Simulation summary

| Crystal | Symmetry | Functional | Result | observed |
|---|---|---|---|---|
| barium palladium selenide (BaPdSe2) | Cmcm | r2SCAN+rVV10 shifted to the HSE06 gap | long-wavelength index of refraction 2.82; optical permittivity ε_opt 7.94; refractive index at 589 nm 3.33; double refraction at long wavelengths 0.465; birefringence (λ = 589 nm) 1.180; photon energy at which the direct absorption coefficient reaches 1 μm⁻¹ 1.56 eV | - |
| Cs2AsTe3 | P21/c | r2SCAN+rVV10 shifted to the HSE06 gap | long-wavelength index of refraction 2.70; optical permittivity ε_opt 7.29; refractive index at 589 nm 2.87; double refraction at long wavelengths 0.689; birefringence (λ = 589 nm) 0.959; photon energy at which the direct absorption coefficient reaches 1 μm⁻¹ 1.59 eV | - |
| RbHoP4O12 | P2_1/c | r2SCAN shifted to the HSE06 gap | long-wavelength index of refraction 1.61; optical permittivity ε_opt 2.60; refractive index at 589 nm 1.62; double refraction at long wavelengths 0.009; birefringence (λ = 589 nm) 0.009; V-number 81 | - |
| NaAgPdF6 | P-31c | r2SCAN shifted to the HSE06 gap | long-wavelength index of refraction 2.11; optical permittivity ε_opt 4.46; refractive index at 589 nm 2.78; double refraction at long wavelengths 0.019; birefringence (λ = 589 nm) 0.153; photon energy at which the direct absorption coefficient reaches 1 μm⁻¹ 2.33 eV | - |
| cesium rubidium iodide (Cs3Rb2I5) | C2/m | r2SCAN+rVV10 shifted to the HSE06 gap | long-wavelength index of refraction 1.70; optical permittivity ε_opt 2.89; refractive index at 589 nm 1.74; double refraction at long wavelengths 0.001; birefringence (λ = 589 nm) 0.002; V-number 27 | - |
| thallium nickel manganese oxide (Tl2NiMn2O6) | R-3 | r2SCAN+U+rVV10 shifted to the HSE06 gap | long-wavelength index of refraction 2.49; optical permittivity ε_opt 6.18; refractive index at 589 nm 2.73; double refraction at long wavelengths 0.095; birefringence (λ = 589 nm) 0.114; photon energy at which the direct absorption coefficient reaches 1 μm⁻¹ 2.49 eV | - |
| Mn2BrF3 | P-3m1 | r2SCAN+U+rVV10 shifted to the HSE06 gap | long-wavelength index of refraction 1.62; optical permittivity ε_opt 2.64; refractive index at 589 nm 1.64; double refraction at long wavelengths 0.001; birefringence (λ = 589 nm) 0.000; V-number 45 | - |
| barium aluminum ruthenium oxide (Ba2AlRuO6) | Fm-3m | r2SCAN shifted to the HSE06 gap | long-wavelength index of refraction 2.42; optical permittivity ε_opt 5.87; refractive index at 589 nm 2.71; photon energy at which the direct absorption coefficient reaches 1 μm⁻¹ 2.61 eV; theoretical E_onset − Eg 0.61 eV; photon energy at which the direct absorption coefficient reaches 10 μm⁻¹ 2.69 eV | - |
| CaCdCoF6 | P-31c | r2SCAN+U shifted to the HSE06 gap | long-wavelength index of refraction 1.51; optical permittivity ε_opt 2.29; refractive index at 589 nm 1.52; double refraction at long wavelengths 0.033; birefringence (λ = 589 nm) 0.034; V-number 66 | - |
| lithium bromide (LiBr3) | R-3m | r2SCAN+rVV10 shifted to the HSE06 gap | long-wavelength index of refraction 2.25; optical permittivity ε_opt 5.06; refractive index at 589 nm 2.49; double refraction at long wavelengths 1.363; birefringence (λ = 589 nm) 1.799; photon energy at which the direct absorption coefficient reaches 1 μm⁻¹ 2.58 eV | - |
| CsBaLaCl6 | P-31c | r2SCAN+rVV10 shifted to the HSE06 gap | long-wavelength index of refraction 1.59; optical permittivity ε_opt 2.52; refractive index at 589 nm 1.61; double refraction at long wavelengths 0.027; birefringence (λ = 589 nm) 0.029; V-number 47 | - |
| YHBrCl | R3m | r2SCAN+rVV10 shifted to the HSE06 gap | long-wavelength index of refraction 2.02; optical permittivity ε_opt 4.06; refractive index at 589 nm 2.07; double refraction at long wavelengths 0.091; birefringence (λ = 589 nm) 0.106; V-number 27 | - |
| CaMgGe2O6 | C2/c | r2SCAN shifted to the HSE06 gap | long-wavelength index of refraction 1.75; optical permittivity ε_opt 3.05; refractive index at 589 nm 1.77; double refraction at long wavelengths 0.029; birefringence (λ = 589 nm) 0.029; V-number 48 | - |
| AgAl(SeO3)2 | Pna2_1 | r2SCAN shifted to the HSE06 gap | long-wavelength index of refraction 1.90; optical permittivity ε_opt 3.63; refractive index at 589 nm 1.94; double refraction at long wavelengths 0.071; birefringence (λ = 589 nm) 0.079; V-number 35 | - |
| BaCa2Zr2O7 | Imm2 | r2SCAN shifted to the HSE06 gap | long-wavelength index of refraction 1.95; optical permittivity ε_opt 3.82; refractive index at 589 nm 1.99; double refraction at long wavelengths 0.025; birefringence (λ = 589 nm) 0.031; V-number 36 | - |
| C13H21ClO4 | P-1 | r2SCAN+rVV10 shifted to the HSE06 gap | long-wavelength index of refraction 1.60; optical permittivity ε_opt 2.55; refractive index at 589 nm 1.61; double refraction at long wavelengths 0.065; birefringence (λ = 589 nm) 0.068; V-number 64 | - |
| PdB2S4O16 | P-1 | r2SCAN+rVV10 shifted to the HSE06 gap | long-wavelength index of refraction 1.64; optical permittivity ε_opt 2.69; refractive index at 589 nm 1.65; double refraction at long wavelengths 0.067; birefringence (λ = 589 nm) 0.077; V-number 57 | - |
| KBaTaO4 | I4mm | r2SCAN shifted to the HSE06 gap | long-wavelength index of refraction 1.96; optical permittivity ε_opt 3.85; refractive index at 589 nm 2.01; double refraction at long wavelengths 0.061; birefringence (λ = 589 nm) 0.064; V-number 31 | - |
| C15H9BrCl2O | P-1 | r2SCAN+rVV10 shifted to the HSE06 gap | long-wavelength index of refraction 1.96; optical permittivity ε_opt 3.83; refractive index at 589 nm 2.10; double refraction at long wavelengths 0.686; birefringence (λ = 589 nm) 0.930; photon energy at which the direct absorption coefficient reaches 1 μm⁻¹ 3.02 eV | - |
| CuCoP2O7 | P1 | r2SCAN+U shifted to the HSE06 gap | long-wavelength index of refraction 1.77; optical permittivity ε_opt 3.12; refractive index at 589 nm 1.81; double refraction at long wavelengths 0.136; birefringence (λ = 589 nm) 0.175; V-number 18 | - |
| α-ZnP2O6 | - | r2SCAN shifted to the HSE06 gap | long-wavelength index of refraction 1.64; optical permittivity ε_opt 2.69; refractive index at 589 nm 1.65; double refraction at long wavelengths 0.037; birefringence (λ = 589 nm) 0.038; V-number 83 | ZnP2O6 (amorphous): refractive index = 1.526 (at 546.1 nm) |
| YTiO3 | Cc | r2SCAN+U shifted to the HSE06 gap | long-wavelength index of refraction 2.32; optical permittivity ε_opt 5.38; refractive index at 589 nm 2.59; double refraction at long wavelengths 0.310; birefringence (λ = 589 nm) 0.581; photon energy at which the direct absorption coefficient reaches 1 μm⁻¹ 1.87 eV | YTiO3 (Pnma): electronic permittivity = 4 (along a, 25 K, far-infrared ellipsometry) |
| CO2 | Pa-3 | r2SCAN+rVV10 shifted to the HSE06 gap | long-wavelength index of refraction 1.51; optical permittivity ε_opt 2.29; refractive index at 589 nm 1.53; V-number 67; photon energy at which the direct absorption coefficient reaches 1 μm⁻¹ 9.39 eV; theoretical E_onset − Eg 0.66 eV | refractive index = 1.41 (solid, at 589 nm) |
| Ba2GaSe4 | P21/c | r2SCAN+rVV10 shifted to the HSE06 gap | long-wavelength index of refraction 2.35; optical permittivity ε_opt 5.51; refractive index at 589 nm 2.49; double refraction at long wavelengths 0.067; birefringence (λ = 589 nm) 0.165; photon energy at which the direct absorption coefficient reaches 1 μm⁻¹ 1.96 eV | - |